Simulation summary

SnCs₂O₃ [Cmc2₁] by r2SCAN+rVV10 → theoretical Eg (direct) 2.81 eV
Na2La2O2Br5 [C2/m] by HSE06 → theoretical Eg (direct) 3.75 eV
Mg₂PoTe [Pbam] by HSE06 → theoretical Eg (direct) 2.49 eV
PdF₄ [Pna2₁] by HSE06 → theoretical Eg (direct) 3.04 eV
NaRbSe [P4/nmm] by HSE06 → theoretical Eg (direct) 3.03 eV
W₂V₂Ba₆O₁₇ [R3̄m] by HSE06 → theoretical Eg (direct) 4.89 eV
hexagonal GaInO₃ by r²SCAN → theoretical Eg (direct) 2.46 eV [lab value: GaInO3 (β-Ga2O3 type, C2/m): band gap = 3.3 eV (approximate)]
Bi₃CaSr₂Cs₃ [Pmmn] by HSE06 → theoretical Eg (direct) 1.54 eV
CuPt-type In₀.₅Ga₀.₅As by HSE06 → theoretical Eg (direct) 0.50 eV [lab value: In0.5Ga0.5As (alloy, F-43m): band gap = 0.81 eV]
ScF₃ [Fd3̄m], NM calculation by r²SCAN → theoretical Eg (direct) 7.62 eV
BeCO3 [Fddd] by HSE06 → theoretical Eg (direct) 7.79 eV
AuK₂As [Cmcm] by HSE06 → theoretical Eg (direct) 1.56 eV, density 4.80 g/cm³, E_compound − E_competing phases -51 meV/atom
NiTeO₃·H₂O [Cmc2₁] by r2SCAN+U → theoretical Eg (direct) 3.79 eV
NaZnF3 [Im-3] by r²SCAN → theoretical Eg (direct) 4.49 eV
Se₆BrCl₂ [Cm] by r2SCAN+rVV10 → theoretical Eg (direct) 1.13 eV
Au₂CaO₄ [I4₁/a] by PBE → theoretical Eg (direct) 1.65 eV
WLaN₃ [Pna2₁] by r²SCAN → theoretical Eg (direct) 0.91 eV [lab value: WLaN3 (R3c): smallest direct gap = 2.2 eV (powder)]
CdSr₂Br₆ [R3̄m] by HSE06+D3 → theoretical Eg (direct) 3.80 eV, density 4.36 g/cm³, E_compound − E_competing phases 80 meV/atom
BiAgTeSe [R3m] by HSE06 → theoretical Eg (direct) 1.52 eV, density 8.00 g/cm³, E_compound − E_competing phases 33 meV/atom
TcCr₂Li₄O₇ [Cm] by r2SCAN+rVV10 → theoretical Eg (direct) 1.31 eV
NbK₃O₂S₂ [Fmm2] by HSEsol → theoretical Eg (direct) 4.54 eV, density 2.40 g/cm³, E_compound − E_competing phases 20 meV/atom
ScVBO4 [Pnma] by HSE06 → theoretical Eg (direct) 3.51 eV, density 4.11 g/cm³
TiBaSeS₂ [C222₁] by HSE06 → theoretical Eg (direct) 0.48 eV, density 4.49 g/cm³
HfScRbO₄ [C2/m] by HSE06 → theoretical Eg (direct) 6.46 eV, density 5.87 g/cm³, E_compound − E_competing phases -14 meV/atom
beta-MgCl₂ by HSE06 → theoretical Eg (direct) 6.92 eV [lab value: MgCl2 (R-3m): band gap = 9.2 eV]
AuRb₃Br₂ [I4/mmm] by HSE06 → theoretical Eg (direct) 3.46 eV
ThCr₃Cs₂O₁₂ [R32] by PBEsol → theoretical Eg (direct) 2.84 eV
Li8Bi2PdO10 [C2/m] by HSE06 → theoretical Eg (direct) 2.65 eV
K2YScSe4 [R-3m] by HSE06 → theoretical Eg (direct) 3.15 eV
Mn₆Ca₂SrN₆ [R3̄] by r2SCAN+rVV10 → theoretical Eg (direct) 0.43 eV
LiSbF₆ [R3̄] by PBE → theoretical Eg (direct) 4.89 eV
Ba2MgMoO6 [P-3m1] by r2SCAN+U → theoretical Eg (direct) 2.57 eV [lab value: Ba2MgMoO6 (Fm-3m): band gap = 2.7 eV (powder, diffuse reflectance)]